{"formula": "ordered PbHf₀.₅Ti₀.₅O₃", "sg": "No. 44", "xc": "HSE06", "calculated energy gap [eV]": 3.9}
{"formula": "layered hexagonal aluminum nitride", "xc": "HSE06@PBE", "calculated energy gap [eV]": 4.7, "experiment": "AlN (wurtzite, P63mc): band gap = 5.9 eV (300 K)"}
{"formula": "Hf-Fe compound HfFe₂", "sg": "No. 227", "xc": "r2SCAN", "calculated energy gap [eV]": 0.0}
{"formula": "ordered Sc₀.₇₅In₀.₂₅N", "sg": "No. 12", "case": "under uniaxial strain of +1.5% in the [001] direction", "xc": "PBE0", "calculated energy gap [eV]": 2.5}
{"formula": "ordered GeSe₀.₂₅S₀.₇₅", "sg": "No. 221", "xc": "BLYP", "calculated energy gap [eV]": 0.0}
{"formula": "Ga6 In6 S2 Se9 Te1", "sg": "No. 157", "case": "+3.6% biaxial strain parallel to (0001)", "xc": "HSE06@PBE", "remark": "doubtful: the gap is so narrow that the bands may be crossed or inverted", "calculated energy gap [eV]": 0.1}
{"formula": "orthorhombic tridymite (silica)", "sg": "No. 20", "case": "-0.75% biaxial strain parallel to (001)", "xc": "HSE06@PBE", "calculated energy gap [eV]": 7.4, "experiment": "unstrained SiO2 (phase not stated): band gap = 9.0 eV (300 K)"}
{"formula": "TiO₂ (titanium dioxide)", "sg": "No. 152", "case": "in the unit cell of GeO₂", "xc": "r2SCAN+D3(BJ)-ATM", "calculated energy gap [eV]": 3.9, "experiment": "unstrained TiO2 (anatase, I41/amd): band gap = 3.2 eV (bulk value)"}
{"formula": "barium lead hafnium oxide BaPbHf₂O₆", "sg": "No. 123", "case": "-1% biaxial strain parallel to (001)", "xc": "PBE0@PBE", "calculated energy gap [eV]": 5.6}
{"formula": "Cs2LiInCl6", "sg": "R-3m", "case": "-0.8% biaxial strain in the (0001) plane", "xc": "PBEsol", "calculated energy gap [eV]": 3.4}
{"formula": "HfTiN2Cl2", "case": "sheet", "xc": "PBEsol", "calculated energy gap [eV]": 1.4}
{"formula": "Ca4Al6O12S", "sg": "I-43m", "xc": "r2SCAN", "calculated energy gap [eV]": 4.2}
{"formula": "InP (indium phosphide)", "sg": "No. 186", "case": "in the unit cell of InAs", "xc": "HSE06", "calculated energy gap [eV]": 0.9, "experiment": "InP (P63mc): band gap = 1.42 eV (nanostructure, 300 K, photoluminescence)"}
{"formula": "Bi1 K2 Sb1 Te4", "sg": "No. 12", "xc": "PBE0", "calculated energy gap [eV]": 1.9}
{"formula": "AlVC2", "sg": "R3m", "xc": "HSEsol", "calculated energy gap [eV]": 1.3}
{"formula": "ordered HfS₀.₅SeTe₀.₅", "sg": "No. 156", "case": "pressure: 0.5 GPa", "xc": "optB86b-vdW", "calculated energy gap [eV]": 0.0}
{"formula": "tetragonal lead titanate", "case": "under uniaxial strain of +1.6% in the [110] direction", "xc": "HSE06", "calculated energy gap [eV]": 2.9}
{"formula": "Ir-Co-Ni compound IrCo₂Ni", "sg": "No. 123", "xc": "r2SCAN", "remark": "not the ground state", "calculated energy gap [eV]": 0.0}
{"formula": "ordered Ga₀.₇₅In₀.₁₂₅Al₀.₁₂₅N", "sg": "No. 111", "case": "-0.5% biaxial strain parallel to (001)", "xc": "HSE06@PBE", "calculated energy gap [eV]": 2.8}
{"formula": "lanthanum ruthenium aluminum oxide La₂RuAlO₆", "sg": "No. 87", "case": "-0.5% biaxial strain parallel to (001)", "xc": "PBEsol", "calculated energy gap [eV]": 0.0}
{"formula": "ordered Mg₀.₅Zn₀.₅Te", "sg": "No. 160", "case": "under uniaxial strain of -1.5% in the [112̄0] direction", "xc": "HSE06@PBE", "calculated energy gap [eV]": 2.1}
{"formula": "Ni-Mn compound NiMn", "sg": "No. 38", "xc": "PBE", "calculated energy gap [eV]": 0.0, "experiment": "NiMn (L1_0, P4/mmm): band gap = 0 eV (a metal, no gap)"}
{"formula": "ordered Ga₀.₇₅Al₀.₂₅As", "sg": "No. 156", "case": "under uniaxial strain of -1.5% in the [0001] direction", "xc": "GW (G0W0 from PBE)", "calculated energy gap [eV]": 1.3, "experiment": "Ga0.75Al0.25As (alloy, F-43m): band gap = 1.81 eV (film, 300 K, direct, reflectivity)"}
{"formula": "CdI2-type platinum diselenide", "case": "pressure: 3 GPa", "xc": "TPSS", "calculated energy gap [eV]": 0.0, "experiment": "PtSe2 (1T, P-3m1): band gap = 0.62 eV (film, bilayer, scanning tunneling spectroscopy)"}
{"formula": "rhombohedral germanium telluride", "case": "(101̄0)-plane biaxial strain: -2.4%, cell clamped out of plane", "xc": "PBEsol", "remark": "doubtful: the gap is so narrow that the bands may be crossed or inverted", "calculated energy gap [eV]": 0.0, "experiment": "unstrained GeTe (R3m): optical gap = 0.5 eV"}
{"formula": "NaLiS2", "sg": "P63/mmc", "case": "+1.5% biaxial strain in the (0001) plane", "xc": "HSE06@PBE", "calculated energy gap [eV]": 2.1}
{"formula": "antiperovskite CdCNi3", "sg": "Pm-3m", "xc": "TPSS", "calculated energy gap [eV]": 0.0, "experiment": "band gap = 0 eV (cubic anti-perovskite, a metal, no gap)"}
{"formula": "MoS2", "case": "sheet, +2.4% biaxial strain in its plane", "xc": "HSE06@PBE", "calculated energy gap [eV]": 1.7}
{"formula": "strontium zinc nitride SrZn₂N₂", "sg": "No. 164", "xc": "PBE+D3(BJ)", "calculated energy gap [eV]": 0.6, "experiment": "band gap = 1.6 eV (powder)"}
{"formula": "SnSi2O6", "sg": "C2", "case": "on the lattice of GeSi2O6", "xc": "GLLB-SC", "calculated energy gap [eV]": 6.2}
{"formula": "Fe1 I3 O9", "sg": "No. 173", "case": "under uniaxial strain of +1.6% in the [0001] direction", "xc": "PBE", "remark": "not the ground state; doubtful", "calculated energy gap [eV]": 0.9, "experiment": "unstrained Fe1 I3 O9 (P63): band gap = 2.1 eV (powder, optical absorption)"}
{"formula": "W5Mo3", "sg": "R32", "xc": "PBEsol", "calculated energy gap [eV]": 0.0}